First-principles data

[DFT (r2SCAN)] CsClF6 (No. 148), -1.6% isotropic strain within the (0001) plane: calculated band gap = 3.69 eV
[SevenNet-l3i5+D3(BJ) (machine-learned potential)] Cd2Al2Se5 (No. 164): c44 = 14.35 GPa, Poisson's ratio from the Hill-averaged bulk and shear moduli = 0.311
[PET-MAD-S 1.6 (machine-learned potential)] Ta2Mo2C3 (No. 160): formation energy from the elements = -0.37 eV per atom
[DFT-PBEsol] Cu3Au-type VPt3, +2% axial strain in the [111] direction (remark: doubtful): average Fermi velocity = 2.480 10⁵ m/s
[WC] MgCd3SeTe3 (No. 8): hole eff. mass (directional harmonic avg.) = 0.232 m_e
[DFT-PBEsol] MgGa2SnN4 (No. 25) (remark: without LO-TO splitting): top zone-centre optical mode = 679 cm^-1
[DFT (r2SCAN)] Hf2GaSi3 (R-3m): cell volume per atom = 15.5 Å³/atom
[hybrid DFT (HSE06)] CdAl4P4S (No. 160): ρ_calc = 2.935 g/cm3, mean nearest-neighbour (NN) spacing = 2.369 Å, a-axis lattice constant = 3.903 Å, c lattice constant = 48.42 Å, average S-site bond length (4 nearest neighbors) = 2.475 Å
[DFT-PBEsol] AgCu2PS4 (Pmn21), +1.6% biaxial strain in the (001) plane: cell volume per atom = 18.3 Å³/atom
[DFT (r2SCAN)] Au2CdPbS2Se2 (No. 42), at the lattice parameters of Ag2CdPbS2Se2: mean nearest-neighbour (NN) spacing = 2.532 Å, average Au-site bond length (4 nearest neighbors) = 2.546 Å
[DFT-PBEsol] SmYO2Br2 (No. 74): Y–neighbour distance averaged over the 4 closest atoms = 2.214 Å
[DFT (r2SCAN)] CaAg2As2 (No. 164): density of states within about 0.2 eV of the Fermi energy = 0.536 states/eV per atom, unscreened plasma energy averaged over polarisation directions = 4.196 eV, ħω_p,ab = 4.239 eV, free-carrier plasma energy in the c direction = 4.108 eV, (ρλ)_avg over directions = 15.89 10⁻¹⁶ Ω m², ρ_0λ within the basal plane = 15.33 10⁻¹⁶ Ω m²
[DFT-PBEsol] ZrTi3Si4 (Cm), -2% uniaxial strain along [100] (remark: without LO-TO splitting): top zone-centre optical mode = 471 cm^-1
[DFT-PBEsol] Ni2CuSn (I-4m2): cell volume per atom = 12.8 Å³/atom [experiment: Ni2CuSn (Fm-3m): volume 13.05 Å³/atom (diffraction)]
[GAM] CsBe4P3 (No. 123): cell volume per atom = 16.9 Å³/atom
[DFT (r2SCAN)] Mg3Pd2Ag3 (No. 189): phonon-induced electrical resistivity parallel to the basal plane at 300 K = 5.305 micro-ohm cm, phonon-limited resistivity along the c axis at 300 K = 7.572 micro-ohm cm, e-ph coupling constant = 0.250, electron MFP at 300 K = 20.82 nm